First-principles data

EAM (force field) predicts that Al3Co7Fe2 (Immm) has a volume of 12.1 Å^3/atom. HSE06 hybrid DFT predicts that LaO3Sc (P-6m2) has a volume of 18.5 Å^3/atom. In the lab, LaO3Sc (Pnma) shows a volume of 13.31 Å³/atom (diffraction). PET-OMat-S (machine-learned potential) gives NaNbO7ScV (P1) a volume of 14.6 Å^3/atom. DFT (PBEsol) predicts that Ir2PtRu3Sn3Ti3 (Imm2) has a volume of 15.5 Å^3/atom. r2SCAN meta-GGA gives AlIn3N2P2 (Cm) a volume of 18.7 Å^3/atom. DFT (PBEsol) gives LaAu4 (I4/mmm) a volume of 20.9 Å^3/atom. DFT (PBEsol) predicts that BaS4Sr3 (P6_3/mmc) has a volume of 27.9 Å^3/atom. rigid-ion Morse (force field) gives Ca2O6SiSn (C2/m) a volume of 11.0 Å^3/atom. r2SCAN meta-GGA predicts that CrKLiO4 (I-4) has a volume of 17.4 Å^3/atom. In the lab, CrKLiO4 (Pna21) shows a volume of 15.01 Å³/atom (diffraction). r2SCAN meta-GGA gives BiFeSc4 (C2/c) a volume of 22.9 Å^3/atom. DFT-LDA predicts that GaGe2Y2 (C2/m) has a volume of 20.4 Å^3/atom. rev-vdW-DF2 gives SSb2SeTe (P2_1/m) a volume of 28.6 Å^3/atom. r2SCAN meta-GGA predicts that IrMo4RuW2 (Pmmm) has a volume of 15.3 Å^3/atom. PET-MAD-S 1.6+D3(BJ) (machine-learned potential) predicts that GeSnTe4 (I-4) has a volume of 35.0 Å^3/atom. DFT (PBEsol) predicts that FO4Rb3 (I4/mmm) has a volume of 19.8 Å^3/atom. DFT (PBEsol) gives Al3Bi4Cd4GaTe4 (R3m) a volume of 32.8 Å^3/atom.